{"formula": "GaCo2V", "sg": "No. 221", "xc": "BEEF-vdW", "theoretical bandgap [eV]": 0.00}
{"formula": "SiBi4Te7", "sg": "No. 164", "xc": "r²SCAN+rVV10", "enthalpy of formation [eV atom⁻¹]": -0.17}
{"formula": "KO", "sg": "Cmce", "xc": "LDA", "CBM effective mass [m_e]": 0.95}
{"formula": "ScFeLa2Se6", "sg": "No. 225", "case": "1 GPa", "xc": "r2SCAN", "magnetization M [μB/atom]": 0.10}
{"formula": "Rb2MnBr4", "sg": "I4/mmm", "case": "on the lattice of Rb2MnCl4", "xc": "PBEsol", "magnetization M [μB/atom]": 0.70}
{"formula": "Nb2Ta3V2C7", "sg": "No. 160", "xc": "PET-OMAD-S (machine-learned potential)", "minimum optical phonon frequency ω_min at the Γ point (imaginary modes negative) [cm-1]": 64.36}
{"formula": "CdPb3S4", "sg": "No. 123", "case": "ordered, space group P4mm", "xc": "r2SCAN", "energy difference ΔE with respect to the P4/mmm ordered configuration [meV/atom]": 0.002}
{"formula": "Sn2Ni3Co", "sg": "No. 164", "case": "biaxial ε_∥ = -3.6%, (0001) plane", "xc": "r2SCAN", "a-axis length [Å]": 4.070, "cell length c [Å]": 5.366, "mass density [g/cm^3]": 10.19, "average distance from each atom to its closest neighbor [Å]": 2.460, "smallest first-neighbour distance of tin [Å]": 2.383, "first-shell Sn bond distance (max.) [Å]": 2.796}
{"formula": "C2H7NS", "sg": "No. 9", "experiment": "volume 9.54 Å³/atom (193 K, diffraction)", "xc": "r²SCAN+D3(BJ)", "atomic volume [Å³/atom]": 9.3}
{"formula": "Hf2VSi2", "sg": "P4/mbm", "xc": "PBEsol", "atomic volume [Å³/atom]": 16.1}
{"formula": "Sn2Cd2SeTe3", "sg": "Cmmm", "case": "on the lattice of Sn2Ge2SeTe3", "xc": "PBEsol", "average DOS within approximately ±0.2 eV of the Fermi level [states/eV per atom]": 0.237}
{"formula": "Ni2InCuSn4", "sg": "P-3m1", "xc": "HSE06", "average DOS within approximately ±0.2 eV of the Fermi level [states/eV per atom]": 0.349}
{"formula": "Fe5CoNi", "sg": "Cm", "case": "-1.5% biaxial strain in the (100) plane", "xc": "PBEsol", "atomic volume [Å³/atom]": 10.9}
{"formula": "C4H10N2O4", "sg": "No. 19", "case": "biaxial ε_∥ = -0.5%, (001) plane", "experiment": "unstrained C4H10N2O4 (P212121): optical gap 5.1 eV (single crystal, UV-vis absorbance and diffuse reflectance edge)", "xc": "r²SCAN+D3(BJ)-ATM", "theoretical E_g (direct) [eV]": 5.389}
{"formula": "TaZrSr2O6", "sg": "No. 87", "xc": "PBEsol", "enthalpy of formation [eV atom⁻¹]": -3.16}
{"formula": "Ga7Ti", "sg": "No. 225", "case": "+1% biaxial (001) strain at constant perpendicular cell length", "xc": "HSEsol", "theoretical bandgap [eV]": 0.00}